Simulation summary

Formula & Space group & Functional & Remark & Result & observed \\
\hline
B₁₅Na & Imma, orthorhombic & PBE+D3 & - & a-axis length 5.798 angstrom; lattice parameter b 10.224 angstrom; c-axis lattice parameter 8.344 angstrom & a = 5.847, b = 10.298, c = 8.415 Å (diffraction, on the paper's own axes) \\
Hg₃Te₄Tl₂ & C2/c, monoclinic & HSE06, corrected for spin-orbit coupling & - & calculated Eg (direct) 1.35 eV & optical gap 0.9 eV (at an unstated temperature) \\
alpha-tin monoselenide & Pnma, orthorhombic & vdW-DF-cx & - & V/N 26.2 A^3/atom & SnSe (Fm-3m): volume 27.27 Å³/atom (diffraction) \\
gray tin (tin) & - & PBE & without LO-TO splitting & ω_max(Γ) 172 1/cm & Sn (alpha-Sn, diamond structure, Fd-3m): highest zone-centre phonon 197 cm⁻¹ (film, Raman spectroscopy) \\
cobalt triantimonide & Im3̄, cubic & revPBE+D3 & - & a-axis length 8.951 angstrom & a = 9.037 Å \\
palladium(II) selenide & P4₂/mbc, tetragonal & r²SCAN & - & calculated Eg (direct) 0.50 eV & - \\
Co3Al2Si3O12 & Ia-3d & LDA & - & C33 324 GPa; C44 90.5 GPa; C66 90.5 GPa & - \\
gadolinium calcium oxyborate & Cm, monoclinic & revPBE & - & V/N 13.2 A^3/atom & volume 12.49 Å³/atom (diffraction) \\